Computed values

RhSn2 (I4/mcm), +1% biaxial strain in the (110) plane by DFT-HSE06 -> volume 19.7 Å³/atom; vs measured: unstrained RhSn2 (I4/mcm): volume 19.37 Å³/atom (diffraction)
AgTaCl6 (R-3) by BEEF-vdW -> volume 27.2 Å³/atom